{"formula": "ilmenite-type LiTaO₃", "xc": "SevenNet-l3i5 (machine-learned potential)", "atomic volume [Å³/atom]": 11.6, "observed": "LiTaO3 (R3c): volume 10.56 Å³/atom (diffraction)"}
{"formula": "Y3In2BN6", "sg": "P4mm", "xc": "revPBE", "remark": "doubtful: it includes the strain energy of another functional's geometry", "ΔE_f [eV atom⁻¹]": -0.33}
{"formula": "tetragonal Ba2 O6 Ti1 Zr1", "sg": "No. 123", "xc": "PBEsol", "calculated smallest valence-to-conduction band gap at the same k-point [eV]": 1.963}
{"formula": "Ni", "sg": "Fm-3m", "xc": "r²SCAN", "density of states within about 0.2 eV of the Fermi energy [states/eV per atom]": 1.224, "average v_F [10⁵ m/s]": 3.556, "spin polarization around the Fermi energy [%]": -77.10, "isotropic shear modulus μ (Hill approximation) [GPa]": 108.9, "E_Hill [GPa]": 280.1, "elastic stiffness constant C11 [GPa]": 310.2, "observed": "shear modulus 75.8 GPa (293 K), Young's modulus 207 GPa (bulk), C11 248.1 GPa (single crystal, 300 K)"}
{"formula": "monoclinic O4 Pd1 Se1", "sg": "No. 15", "xc": "HSE06@PBE", "calculated smallest valence-to-conduction band gap at the same k-point [eV]": 3.258}
{"formula": "tetragonal Cl1 N1 Pt2", "sg": "No. 115", "case": "(001)-plane biaxial strain: -1.6%", "xc": "PBEsol", "remark": "without LO-TO splitting", "highest phonon wavenumber at q = 0 (without LO–TO splitting) [cm^-1]": 745}
{"formula": "Co2Ag3Cu11", "sg": "P3m1", "case": "-0.8% uniaxial strain along [0001]", "xc": "LDA", "density of states within about 0.4 eV of the Fermi energy [states/eV per atom]": 0.510, "spin polarization around the Fermi energy [%]": -37.03, "largest atomic spin magnetic moment [μB]": 1.511, "strain energy E_s [meV/atom]": 0.538, "uniaxial stress (tension positive) [GPa]": -1.882}
{"formula": "rhombohedral Bi1 C3 In1 N6", "sg": "No. 161", "xc": "r²SCAN", "effective mass of electrons [m_e]": 1.37}
{"formula": "GaAlSb2", "sg": "R3m", "xc": "r²SCAN+rVV10", "calculated smallest valence-to-conduction band gap at the same k-point [eV]": 0.664}
{"formula": "cubic perovskite YRh₃B", "xc": "LDA", "density of states within about 0.2 eV of the Fermi energy [states/eV per atom]": 0.676}
{"formula": "hexagonal Al3 Hg1", "sg": "No. 187", "xc": "PBEsol", "remark": "without LO-TO splitting", "highest phonon wavenumber at q = 0 (without LO–TO splitting) [cm^-1]": 312}
{"formula": "trigonal Nb2 Se5 Te3 W2", "sg": "No. 156", "case": "(0001)-plane biaxial strain: +1%", "xc": "LDA", "density of states within about 0.4 eV of the Fermi energy [states/eV per atom]": 0.424}
{"formula": "orthorhombic Hf2 O8 Si1 Sn1", "sg": "No. 35", "xc": "HSEsol", "calculated electronic band gap [eV]": 4.61}
{"formula": "HfZrN2", "sg": "P4/mmm", "case": "+3% biaxial strain in the (100) plane", "xc": "revPBE", "density of states within about 0.2 eV of the Fermi energy [states/eV per atom]": 0.310, "average v_F [10⁵ m/s]": 9.960}
{"formula": "AgAuS", "sg": "Cmcm", "xc": "LDA", "remark": "doubtful: the gap is so narrow that the bands may be inverted", "effective mass of electrons [m_e]": 0.07}
{"formula": "cubic Co", "sg": "No. 225", "xc": "r²SCAN", "density of states within about 0.2 eV of the Fermi energy [states/eV per atom]": 0.643, "average v_F [10⁵ m/s]": 5.474, "spin polarization around the Fermi energy [%]": -59.96, "isotropic shear modulus μ (Hill approximation) [GPa]": 109.2, "E_Hill [GPa]": 280.0, "elastic stiffness constant C11 [GPa]": 289.1, "observed": "Young's modulus 199.7 GPa (β (fcc), 298 K), C11 225 GPa (298 K); Co (ε, hexagonal, P63/mmc): shear modulus 76 GPa"}